DFT results

| formula | space group | case | functional | result | experiment |
|---|---|---|---|---|---|
| LiNbO3 (lithium niobate) | P4mm, #99 | - | PBEsol | cell volume per atom 12 Å^3/atom | LiNbO3 (R3c): volume = 10.62 Å³/atom (293 K, diffraction) |
| ZrHf3O8 (100) surface | Cmmm, #65 | 6.8 Å thick layer | r2SCAN | mean distance to the closest neighbouring atom 1.988 Å; slab thickness between the outermost nuclei 6.334 Å; minimum atomic pair distance r_min 1.908 Å | - |